First-principles data

IrCuAl4 (I422) was studied in DFT (PBEsol) (remark: without LO-TO splitting), where its highest optical phonon frequency at Γ equals 347 cm⁻¹.
Within r2SCAN meta-GGA, Ba2CN2Cl2 (C2/m) (remark: doubtful: two programs disagree under PBEsol) is found to have a directionally averaged hole effective mass (harmonic mean) of 5.911 m_e.
wurtzite AlAs (P63mc) (+2.4% uniaxial strain along [0001]) was studied in PET-MAD-S 1.6 (machine-learned potential), where its V/N equals 23.3 A^3/atom. As measured, unstrained AlAs (F-43m) has a volume of 22.67 Å³/atom (diffraction).
V3Rh2Pt intermetallic (P4/mmm) was studied in r2SCAN meta-GGA (remark: doubtful), where its ω_p ∥ c equals 5.692 eV.